r²SCAN gives YAuGe [Cmc21] a V/N of 20.9 Å^3/atom. In the lab, YAuGe (P63mc) shows a volume of 20.52 Å³/atom (diffraction).
HSE predicts that monoclinic Ga₄AlBN₄BiSb [Cm, #8] has an electronic density of states near the Fermi level (within about 0.4 eV) of 0.191 states/eV per atom.
mBEEF gives VRh [P2/m] an electronic density of states near the Fermi level (within about 0.2 eV) of 0.700 states/eV per atom.
r²SCAN gives a (0001) film of Al (about 14 Å thick, with Ti for the outermost Al) a magnetization M of 0.52 Bohr magnetons per atom.
HSE predicts that the (10-10) surface of Hf3Ti2In3 [P63/mcm] (14.2 Å film) (remark: doubtful: it includes the strain energy of another functional's geometry) has a specific surface energy of 1.71 J/m^2.
HSE gives S substituting for F in RbCuFCl2 [I4/mcm] (1 in 6) an electronic density of states near the Fermi level (within about 0.4 eV) of 0.177 states/eV per atom.
mBEEF predicts that a substitutional Sn impurity at the As site in a sheet of Co₂AsTe₂ (on 1 of 7 sublattice sites) (remark: doubtful) has a vacuum work function of 5.09 eV.
MACE-MPA-0 (machine-learned potential) predicts that the monoclinic NbWGe₄(110) surface [C2/m, #12] (film thickness 9.3 Å) has a specific surface energy of 1.46 J/m^2.
HSE predicts that a (010) film of Mn3Fe2Co (about 8 Å thick (on the ordered crystal's own axes), with Pt for the outermost Mn) (remark: doubtful) has a vacuum work function of 4.67 eV.
PET-MAD-S 1.6 (machine-learned potential) predicts that Cu2Si [P-62m] has a bulk modulus B0 of 128 GPa.
MS2 predicts that a neutral Pb vacancy (site 2 of 3) in monoclinic Mg₂Pb₃S₃Se₂ [Cm, #8] (30-atom simulation cell, with respect to the elemental phases) (remark: doubtful: it includes the strain energy of another functional's geometry) has a defect formation enthalpy ΔHf of 2.05 eV.
LC-ωPBE predicts that a neutral S vacancy in orthorhombic ordered PbS₀.₂₅Se₀.₇₅ [Imm2, #44] (32-atom supercell) has a calculated widest DOS gap near the Fermi level EF of 3.249 eV and a calculated E_LUMO − E_HOMO of 3.249 eV.